DFT results

Task: estimate the learned potential, on a structure that it relaxed and DFT didn't result for the (116) surface of ScIn2 in I41/amd.
Answer: ΔE_ads of H* (MLFF energy, MLFF-optimised geometry) -0.52 eV, ΔE_ads of N* (MLFF energy, MLFF-optimised geometry) -1.55 eV and adsorption energy of H relative to that of N from a machine-learned potential (structures relaxed with the same potential) 1.03 eV

Q: What does our DFT code (PBE-D3) give for Hf-doped SiO₂ of OFF topology with 0 Ge atoms?
A: The binding energy Eb of adsorbed CH3CN is 97.7 kJ/mol, the ρ is 1.75 g/cm³ and the pore limiting diameter is 5.9 Å.

Q: What does r²SCAN give for LuFeB4 in Pbam?
A: The ρ is 8.28 g/cm³, the E_coh per atom is 6.22 eV atom⁻¹ and the density of states at the Fermi level is 0.187 per eV per atom.

Q: What does r²SCAN give for LaPdGe in Pnma?
A: The formation enthalpy is -1.02 eV atom⁻¹.

Q: What does r²SCAN+rVV10 give for thorium silicate in I41/amd?
A: The ρ is 6.70 g/cm³, the E_hull (compound itself excluded from the hull) is -17 meV per atom and the E_coh per atom is 7.43 eV atom⁻¹.
Experimentally, it has a density of 6.668 g/cm³ (thorite (zircon type), 298 K, X-ray diffraction).

Task: estimate the DFT code (PBEsol) result for Si: silicon with 3 P added and 4 Si removed, in charge state +1, structure 4ed56d.
Answer: total energy change from the initial state -1.57 eV

Task: estimate the r²SCAN+rVV10 result for Li2PbF6 in R-3.
Answer: maximum eigenvalue of the hole effective-mass tensor 12.7 mₑ, energy separation to the next band at the valence band maximum 0.19 eV, minimum interband spacing to the next-higher band over near-edge electron states 5.00 eV and closest approach in energy of the top valence band to the next lower band around the VBM 0.02 eV

Q: What does Quantum ESPRESSO (PBE) give for 10 µm of 3C-BN, doped to 2e15 cm⁻³?
A: The VBD is 3450 V, the electron drift velocity vd at breakdown is 1.67 10⁷ cm/s and the hole impact ionization threshold energy is 6.37 eV.

Task: estimate the optB86b-vdW result for Si2O3Cl2 in C2.
Answer: mean atomic volume 21.5 Å³/atom
Experimentally, Si2O3Cl2 (R-3) has a volume of 20.34 Å³/atom (291 K, diffraction).

Task: estimate the HSE06 result for SrMgOsO6 in P-31c.
Answer: calculated Eg (direct) 2.47 eV

Q: What does RPBE give for the LaPtSi (112) surface in I41md?
A: The RPBE energy of N2 fragments coadsorbed on neighboring sites is -0.87 eV.

Task: estimate the DFT code (LDA) result for dilute Sb in Cu (385 °C, −1.5 GPa) (remark: positive pressure is hydrostatic tension).
Answer: E_bind(sol–vac) 0.608 eV, jump attempt frequency 3.57 THz, activation energy for solute diffusion 1.73 eV and log10 solute diff. coeff. (cm2/s) -15.30